Calculated properties

Task: estimate the PBEsol result for Zr2VWCo2Si4 (space group C222).
Answer: volume 14.6 Å³ per atom

Q: What does PET-OMat-S (machine-learned potential) give for TaPtAl2 (space group Cmmm)?
A: The volume is 15.7 Å³ per atom.

Q: What does LDA give for In2Al2N3As (space group Cmm2)?
A: The volume is 15.0 Å³ per atom.

Measurements on Ca3GeO (Pm-3m) find a volume of 21.14 Å³/atom (diffraction).
Q: What does r²SCAN+D3(BJ) give for cubic antiperovskite Ca3GeO?
A: The volume is 20.6 Å³ per atom.

In the lab, CoSi2 (Fm-3m) shows a volume of 12.87 Å³/atom (diffraction).
Task: estimate the PBEsol result for fluorite-type CoSi2 (space group Fm-3m).
Answer: volume 12.5 Å³ per atom

Task: estimate the GFN1-xTB (tight binding) result for B3N2P (space group Imm2) ((100) in-plane biaxial strain of +2.4%).
Answer: volume 8.1 Å³ per atom

Q: What does PBEsol give for Au2Cl3HgI (space group P1) (remark: doubtful: it relaxed to a cell whose proportions differ from the given one's by over 8%)?
A: The volume is 29.4 Å³ per atom.

Task: estimate the r²SCAN+D3(BJ) result for LuHAt2 (space group P63/mmc) (at 4 GPa).
Answer: volume 24.5 Å³ per atom

Task: estimate the SevenNet-l3i5 (machine-learned potential) result for Lu2O2Pt (space group I4/mmm).
Answer: volume 16.3 Å³ per atom

Task: estimate the r2SCAN result for La2PtRu3 (space group R-3m).
Answer: volume 19.1 Å³ per atom

Q: What does TM give for Nb4Ti (space group R-3m)?
A: The volume is 17.6 Å³ per atom.

Task: estimate the r2SCAN result for CaGaH5 (space group P2_1) ((001) in-plane biaxial strain of +1%).
Answer: volume 10.7 Å³ per atom

Q: What does PET-OMAD-S (machine-learned potential) give for ZnCdTe2 (space group Pmc21)?
A: The volume is 31.0 Å³ per atom.

Task: estimate the HSE06 result for SnPb2Si (space group R3m).
Answer: volume 33.9 Å³ per atom

Task: estimate the PBEsol result for Ca2NPtZn (space group P4/mmm).
Answer: volume 17.6 Å³ per atom

Task: estimate the PET-OMAD-S (machine-learned potential) result for CInTaTi (space group P-6m2).
Answer: volume 14.9 Å³ per atom